Computed values

delta′-dititanium nitride by DFT (PBEsol) -> unit-cell edge length a 4.107 Å, unit-cell edge length c 8.774 Å, density ρ 4.926 g/cc, avg. NN distance r<sub>NN</sub> 2.030 Å, shortest interatomic distance d<sub>min</sub> 2.030 Å [observed: a = 4.149, c = 8.786 Å (powder neutron diffraction); Ti2N (P42/mnm): density 4.91 g/cm³ (X-ray density)]
Al<sub>3</sub>NiPtTi [Amm2] by DFT (PBEsol) -> average DOS within approximately ±0.4 eV of the Fermi level 0.534 states/eV per atom
GeLuNbO<sub>8</sub>Si [I-4m2] by DFT (PBE) -> bulk elastic modulus 191 GPa
LaO<sub>8</sub>Ta<sub>2</sub>Y [C2], neutral Cu at an interstitial site, 24-atom cell by RPBE -> total spin moment m<sub>s</sub> of the cell 1 μB, maximum site-projected spin moment 0.170 μB
GaAl4P5 [I-4], (100) surface, 4.3 Å film by MS2 -> electron affinity 5.06 eV
zinc blende gallium phosphide [F-43m], (110) face, 15.4 Å film by RPBE -> electron affinity 4.00 eV [observed: electron affinity 3.45 eV (single crystal, (110) face, cleaved surface, approximate preliminary value, photoemission)]
H<sub>4</sub>HfV<sub>2</sub> [I4<sub>1</sub>/a] by r2SCAN meta-GGA (remark: doubtful: it includes the strain energy of another functional's geometry) -> formation enthalpy -0.35 eV/atom
MoSi<sub>4</sub>Ti [P2/c] by r2SCAN meta-GGA -> unit-cell edge length a 5.923 Å, b 4.662 Å, unit-cell edge length c 5.938 Å
AsGaTa [C2], (001) face, 18.0 Å film by DFT (PBEsol) -> E<sub>surf</sub> 1.76 J/m²
Rb2PdTe2 [Immm], (100) surface, 5.9 Å film by rev-vdW-DF2 -> calculated VBM–CBM gap 0.00 eV
Cd2Hg3Se2Te3 [Cm], neutral Hg vacancy (site 3 of 3), 30-atom cell, from the pure elements by r2SCAN meta-GGA (remark: doubtful: it includes the strain energy of another functional's geometry) -> E<sub>form</sub> 2.16 eV
O<sub>6</sub>Si<sub>2</sub>Sn [C2], substitutional Al impurity at the Sn site, 1 in 4 by mBJ -> total spin moment m<sub>s</sub> of the cell 1 μB, maximum site-projected spin moment 0.229 μB
C<sub>2</sub>Li<sub>2</sub>MgO<sub>6</sub> [P-1] by DFT (PBE) (remark: doubtful) -> CBM effective mass 1.82 m₀
Al<sub>6</sub>NbTa [Cmmm], substitutional Cd impurity at the Al site (site 2 of 3), 1 in 24 by WC -> average DOS within approximately ±0.4 eV of the Fermi level 0.214 states/eV per atom
C<sub>3</sub>Si<sub>13</sub> [Pm], neutral Si self-interstitial, 32-atom cell, Si-rich by r2SCAN meta-GGA (remark: doubtful: it includes the strain energy of another functional's geometry) -> E<sub>form</sub> 3.54 eV
Sn3Ge [P-4m2], neutral Sn-on-Ge antisite, under -1.6% of biaxial strain in the (001) plane, 32-atom cell, Ge-rich by DFT (PBEsol) (remark: doubtful: it includes the strain energy of another functional's geometry) -> E<sub>form</sub> -0.20 eV